* TaZrC2 (P-6): HSE06 calculated energy band gap 0.00 eV
* Pd3TeS3Se2 (Cm): PBEsol+DMFT largest persistent d-electron local moment in the paramagnet 0.039 μ_B, largest instantaneous d-electron local moment 0.973 μ_B, ratio of the quasiparticle effective mass to the band mass 1.035
* HfTiCo2W2 (Imm2): HSE06 atomic volume 15.1 Å³ per atom
* RbICl2 (R-3m): PET-OMat-S (machine-learned potential) lowest Γ-point phonon frequency excluding acoustic modes (imaginary reported as negative) 28.45 cm^-1
* Pt$_{6}$GaGe (No. 121): rev-vdW-DF2 (remark: doubtful: it includes the strain energy of another functional's geometry) formation energy -0.33 eV atom⁻¹
* Ti$_{4}$WCu$_{3}$ (No. 123): r2SCAN formation energy -0.07 eV atom⁻¹
* Ca$_{2}$SnO$_{4}$ (No. 55): r2SCAN+D3(BJ)-ATM atomic volume 12.9 Å³ per atom [experimental value: volume = 13.02 Å³/atom (diffraction)]
* rhombohedral KNbO$_{3}$ (No. 160), +1% uniaxial strain along [1-100]: PBEsol (remark: doubtful: the cells may differ in a second way, such as a distortion that only some of them made, so their differences needn't come from the stated change) lowest Γ-point phonon frequency excluding acoustic modes (imaginary reported as negative) 173.4 cm^-1, Tr(κ$_{L}$)/3 at 300 K 8.043 W/m-K, phonon thermal conductivity perpendicular to the c-axis at 300 K 7.834 W/m-K, κ$_{L}$,c(300 K) 8.461 W/m-K, κ$_{l}$,avg (300 K, no isotope scattering) 8.085 W/m-K [experimental value: unstrained KNbO3 (orthorhombic, Amm2): thermal conductivity = 4 W/(m K)]
* Ca$_{2}$AlTaO$_{6}$ (No. 225): HSE06 formation energy -3.17 eV atom⁻¹
* ScIn2N3 (P3m1): PBEsol m$_{e}$* 0.13 m₀
* Zr$_{2}$RuZn (No. 123), on the lattice of Ti2RuZn: r2SCAN electron-phonon resistivity at 300 K 15.2 μΩ-cm
* Ag$_{4}$Zn$_{2}$Si$_{2}$Se$_{7}$S (No. 1): r2SCAN VRH shear modulus G 17.83 GPa, aggregate Young's modulus Y (VRH) 48.44 GPa, maximum zone-centre vibrational frequency of the computational cell 472.5 cm^-1, ΔH$_{mix}$ relative to Ag$_{2}$ZnSiS$_{4}$ (Pc) and Ag$_{2}$ZnSiSe$_{4}$ (Pc) 0.233 meV atom⁻¹, polycrystalline Poisson's ratio ν (Hill average) 0.358, polycrystalline longitudinal sound velocity 3.919 km s⁻¹
* Zr2CuAs3 (P-4m2): PBEsol average DOS within approximately ±0.4 eV of the Fermi level 0.450 states/eV per atom, maximum zone-centre vibrational frequency of the computational cell 258.5 cm^-1
* ordered Ca$_{0.25}$Sr$_{0.75}$S (No. 123), +3% biaxial strain in the (100) plane, other dimensions held: PBEsol ε$_{s}$ 14.6
* BaGa$_{2}$SiSe$_{6}$ (No. 1): r2SCAN+D3(BJ)-ATM mean electronic dielectric constant ε$_{∞}$ 6.054, directionally averaged long-wavelength refractive index 2.461
* TiGa (Pnma): MS-PBEl (remark: doubtful: it includes the strain energy of another functional's geometry) energy per atom referenced to the P4/mmm structure 62.80 meV atom⁻¹
* Cu$_{3}$Se$_{2}$ (No. 155): r2SCAN electron-phonon resistivity at 300 K 105.7 μΩ-cm
* MgZn$_{5}$S$_{6}$ (No. 156): optB86b-vdW calculated direct band gap 2.133 eV
* Pd (No. 63): BEEF-vdW average DOS within approximately ±0.4 eV of the Fermi level 1.969 states/eV per atom
* PtGe (No. 156): vdW-DF3-opt1 average DOS within approximately ±0.2 eV of the Fermi level 0.532 states/eV per atom
* ordered Sn$_{0.25}$Si$_{0.75}$ (No. 42): GFN1-xTB (tight binding) atomic volume 25.4 Å³ per atom
* Sr2CaO3 (P-3m1), -1% biaxial strain in the (0001) plane: HSE06 calculated direct band gap 5.029 eV
* ordered Ge$_{0.4}$Si$_{0.6}$ (No. 166): r2SCAN (remark: doubtful) κ$_{L}$,c(300 K) 56.71 W/m-K
* Ga$_{2}$AlPN$_{2}$ (No. 44): PBEsol atomic volume 13.8 Å³ per atom